First-principles data

| Formula | Space group | Case | Method | Remark | Computed E_gap [eV] | lab value |
|---|---|---|---|---|---|---|
| Ta7Cr6 | - | (10-11) slab, thickness ≈ 8 Å | DFT-PBEsol | - | 0.00 | - |
| Co2Pt2Ni5 | C2/m | - | r²SCAN+rVV10 | - | 0.00 | - |
| SrAuGa2Sn | Imm2 | - | DFT-r2SCAN | - | 0.00 | - |
| HfSeTe | Pm | atomically thin sheet, 2-layer | MS-B86bl | - | 0.00 | - |
| Mg4La2PtLi | Pm | - | r²SCAN+rVV10 | - | 0.00 | - |
| Hf2ZrC3 | I4/mmm | - | optB88-vdW | - | 0.00 | - |
| Sr8Ca | I4/mmm | (001) surface, 5.9 Å film | HISS | - | 0.00 | - |
| InGa2Al2N5(110) surface | I4mm | thickness t = 8.6 Å | HSE12 | - | 2.25 | - |
| Ba2CaBiO6 | R-3 | (11-20) surface, 6.1 Å film | DFT-r2SCAN | - | 0.00 | - |
| ThSb | - | (110) film, about 11 Å thick, with Gd for the outermost Th | DFT-r2SCAN | - | 0.00 | - |
| CuGePSe | R3m | - | DFT-HSE06 | - | 0.00 | - |
| ScSbSe3 | P21/m | atomically thin sheet, 1-layer slab | HISS | - | 1.50 | - |
| BaPdAg2Ga4(10-10) surface | R-3m | thickness t = 6.3 Å | r²SCAN+D3(BJ)-ATM | - | 0.00 | - |
| rock-salt ZrN | Fm-3m | - | HSEsol | - | 0.00 | band gap 0 eV (a metal, no gap) |
| Zr4AgZn(110) surface | P4/mmm | thickness t = 6.9 Å | HISS+SOC | - | 0.00 | - |
| Sc2Al3Ge2 | C2/m | - | HISS | - | 0.00 | - |
| CsAgTeCl6(11-20) surface | P312 | thickness t = 3.5 Å | DFT-HSE06 | doubtful: a missing or small moment may come from starting with too little spin, or none | 0.53 | - |
| TiW6(11-20) surface | R-3 | thickness t = 17.6 Å | optB88-vdW | - | 0.00 | - |
| Bi5Sb7 | - | (010) film, about 13 Å thick ({11-20} on the underlying hexagonal axes), with Sn for the outermost Sb | HISS | - | 0.00 | - |
| Pd4Cu3InSn | Cm | - | r²SCAN+rVV10 | - | 0.00 | - |
| LaPdAuSn2 | P4/nmm | (100) surface, 4.6 Å film | DFT-HSE06 | - | 0.00 | - |
| HfSn4S9Se | Cm | atomically thin sheet, 1-layer slab | HSE06+D3(BJ) | - | 1.42 | - |
| LaYO2 | - | (11-20) film, about 13 Å thick (on the ordered crystal's own axes), with Sc for the outermost La | HSE12+SOC | - | 0.00 | - |
| Ru2IrSi3 | P4/mmm | (110) surface, 4.2 Å film | DFT-HSE06 | - | 0.00 | - |
| PtCu2(001) surface | I41/amd | thickness t = 22.3 Å | optB88-vdW | - | 0.00 | - |
| Mg7InSn2(100) surface | I4/mmm | thickness t = 4.8 Å | DFT-HSE06 | - | 0.00 | - |
| Ni2AuAgPb4 | P2/m | - | DFT-r2SCAN | - | 0.00 | - |
| ZrIrNi | P21/m | - | r²SCAN+rVV10 | - | 0.00 | - |
| MoSSe | Pnnm | atomically thin sheet, 3-layer | r²SCAN+D3(BJ) | - | 1.17 | MoSSe (P3m1): band gap 1.96 eV (film, 1 layer, 13 K, scanning tunnelling spectroscopy) |
| scheelite-type BaMoO4 | I41/a | - | DFT (LDA) | - | 4.08 | optical gap 4.47 eV (scheelite, powder, ball-milled 30 min at 850 rpm, crystallite size 27 nm, UV-Vis absorption) |
| Pd6Zn2B(111) surface | Fm-3m | thickness t = 18.3 Å | WC | - | 0.00 | - |
| MgYAl(10-10) surface | P63/mmc | thickness t = 8.7 Å | DFT-r2SCAN | - | 0.00 | - |